Calculated properties

Calculations on Na2S in P63/mmc with r2SCAN yield a Voigt–Reuss–Hill shear modulus of 11.11 GPa, an E_Hill of 29.83 GPa, a C11 of 58.07 GPa, a C12 of 49.43 GPa and a C13 of 15.38 GPa. Calculations on GaAs with PBE+D3 yield a Voigt–Reuss–Hill shear modulus of 40.71 GPa, an E_Hill of 100.8 GPa, a C11 of 101.9 GPa, a C12 of 45.44 GPa and a C44 of 52.01 GPa. Experiment gives it a shear modulus of 46.6 GPa, a Young's modulus of 119 GPa (single crystal), a C11 of 119 GPa (zincblende, 300 K, recommended value), a C12 of 53.8 GPa (zincblende, 300 K, recommended value) and a C44 of 60 GPa. With rVV10, we obtain for Bi5SbSe3Te3 in P3m1 a Voigt–Reuss–Hill shear modulus of 20.71 GPa, an E_Hill of 52.37 GPa, a C11 of 75.41 GPa, a C12 of 22.12 GPa, a C13 of 26.14 GPa and a C33 of 43.75 GPa. With r2SCAN, we obtain for Cu2BaSe2 in I4/mmm a Voigt–Reuss–Hill shear modulus of 23.16 GPa, an E_Hill of 61.74 GPa, a C11 of 117.7 GPa, a C12 of 22.02 GPa and a C13 of 43.74 GPa. Calculations on Zn3Se2Te in P3m1 with PET-MAD-S 1.6 (machine-learned potential) yield a Voigt–Reuss–Hill shear modulus of 27.31 GPa, an E_Hill of 70.36 GPa, a C11 of 92.75 GPa, a C12 of 39.15 GPa, a C13 of 30.85 GPa and a C33 of 111.6 GPa. Calculations on ZrSe2 in P-3m1 (under an applied pressure of 3 GPa) with GFN1-xTB (tight binding) (remark: doubtful: it relaxed to a cell whose proportions differ from the given one's by over 8%) yield a Voigt–Reuss–Hill shear modulus of 21.16 GPa, an E_Hill of 56.55 GPa, a C11 of 104.7 GPa, a C12 of 36.15 GPa, a C13 of 37.48 GPa and a C33 of 87.12 GPa. With PBE, we obtain for Ga4PAs2Sb in Amm2 (remark: doubtful) a Voigt–Reuss–Hill shear modulus of 37.50 GPa, an E_Hill of 92.57 GPa, a Poisson's ratio νH in the Hill approximation of 0.234, a Vickers hardness (empirical model) of 5.663 GPa, an isotropic aggregate VP of 4.686 km/s and a S-wave velocity of the polycrystalline material of 2.761 km/s. Calculations on Al2PAs in R3m (in the Ga2PAs lattice) with PBEsol yield a Voigt–Reuss–Hill shear modulus of 42.56 GPa, an E_Hill of 109.3 GPa, a C11 of 149.8 GPa, a C12 of 56.21 GPa and a C13 of 46.87 GPa.